Crystal & Symmetry & Case & Method & Remark & Result & lab value \\
\hline
tetragonal dimercury difluoride & I4/mmm, tetragonal & - & revPBE+D3 & - & calculated band gap 1.86 eV & - \\
cubic terbium(III) nitride & Fm-3m, cubic & - & r2SCAN+D4 & - & volume 14.8 Å³/atom & volume = 15.01 Å³/atom (diffraction) \\
Bi2Hg3S2Cl8 & C2/m & - & AM05 & - & calculated least direct gap 2.97 eV & band gap = 3.26 eV (optical measurement) \\
monoclinic NbS$_2$Cl$_2$ & C2/m, monoclinic & - & r²SCAN & - & lattice constant a 6.316 Å; lattice constant b 11.147 Å; lattice constant c 7.000 Å; cell angle β 110.61 degrees & a = 6.278, b = 11.091, c = 6.693 Å (crystal structure determination, on the paper's own axes) \\
Ti5Ge3 & P63/mcm & - & AM05 & - & energy of formation -0.77 eV/atom & formation enthalpy = -558 kJ/mol (give or take 0.052, by the third law with an estimated entropy, at 298 K, by Knudsen effusion mass spectrometry) \\
tetragonal sodium tetrathiophosphate & P-42$_1$c, tetragonal & - & PBE+D3 & the highest polar mode's & TO phonon at Γ 549 cm⁻¹ & - \\
rock-salt holmium(III) nitride & - & - & optB88-vdW & - & volume 14.4 Å³/atom & volume = 14.44 Å³/atom (diffraction) \\
Y5Si3 & P63/mcm & - & B3LYP & - & energy of formation -0.76 eV/atom & - \\
rhombohedral Na$_2$Ta$_4$O$_{11}$ & R-3c, rhombohedral & - & vdW-DF3-opt2 & - & lattice constant a 6.221 Å; lattice constant c 36.830 Å & a = 6.198, c = 36.56 Å (293 K, diffraction) \\
B2 iron monoaluminide & - & - & revPBE+D3 & - & energy of formation -0.39 eV/atom & formation enthalpy = -12.2 kcal/mol (B2) \\
monoclinic Mg$_7$Si$_4$O$_{14}$(OH)$_2$ & C2, monoclinic & - & rev-vdW-DF2 & in the model cell's axes, which needn't be the real crystal's & elastic constant C11 250 GPa; elastic constant C12 63.4 GPa; elastic constant C13 84.2 GPa; elastic constant C33 272 GPa; elastic constant C44 86.5 GPa; elastic constant C66 81.6 GPa & - \\
cubic yttrium hexaboride & Pm-3m, cubic & - & SCAN & - & volume 9.7 Å³/atom & - \\
tetragonal BiOBr & P4/nmm & - & r2SCANh & - & lattice constant a 3.914 Å; lattice constant c 8.533 Å & a = 3.928, c = 8.116 Å (tetragonal) \\
orthorhombic LiEuPSe$_4$ & Ama2, orthorhombic & - & r2SCAN+D4 & - & lattice constant a 9.766 Å; lattice constant b 9.860 Å; lattice constant c 7.371 Å & a = 10.559, b = 10.415, c = 6.492 Å (crystal structure refinement, on the paper's own axes) \\
AlB2-type holmium diboride & - & - & r2SCAN+D4 & - & energy of formation -0.71 eV/atom & - \\
wurtzite magnesium telluride & - & on the r2SCAN+rVV10 structure & LC-ωPBE & - & calculated band gap 7.91 eV & band gap = 3.49 eV (β, wurtzite, direct) \\
KSb5S8 & Pc & on the r2SCAN+rVV10 structure & G0W0 and the Wannier-Mott model, for the lowest exciton, which may be dark or indirect & with the binding by the Wannier–Mott model & calculated optical gap 2.25 eV & optical gap = 1.82 eV (crystalline) \\
orthorhombic thallium lead triiodide & Cmcm, orthorhombic & - & r²SCAN & - & energy of formation -0.78 eV/atom & - \\
PbF2 & Fm-3m & - & OFR2 & - & isotropic shear modulus 23.3 GPa; isotropic Young's modulus 63.5 GPa; isotropic Poisson's ratio 0.365; elastic constant C11 114 GPa; elastic constant C12 61.1 GPa; elastic constant C13 61.1 GPa & shear modulus = 22.97 GPa (fluorite, single crystal, 300 K, Hill average of single-crystal constants, ultrasonic pulse), Young's modulus = 60.6 GPa (β), Poisson's ratio = 0.334 (fluorite, single crystal, 298 K, Hill average of single-crystal constants, resonance), C11 = 88.8 GPa (fluorite, single crystal), C12 = 47.2 GPa (cubic, single crystal, 300 K) \\
hcp elemental cadmium & - & - & HSE & - & Debye temperature 206 K & Debye temperature = 209 K (low-temperature value) \\
orthorhombic antimony selenide iodide & Pnma, orthorhombic & - & HSEsol & the highest polar mode's & TO phonon at Γ 227 cm⁻¹ & - \\
tetragonal europium diselenide & I4/mcm, tetragonal & - & r2SCAN+D4 & - & lattice constant a 6.353 Å; lattice constant c 7.654 Å & a = 6.396, c = 7.859 Å (tetragonal, single crystal, 273 K, single-crystal X-ray diffraction) \\
KNb3O8 & Cmcm & - & revPBE & the highest polar mode's & TO phonon at Γ 949 cm⁻¹ & - \\
monoclinic Zn$_2$MoO$_4$(SeO$_3$) & P2$_1$, monoclinic & - & SCAN & - & volume 13.8 Å³/atom & volume = 13.87 Å³/atom (293 K, diffraction) \\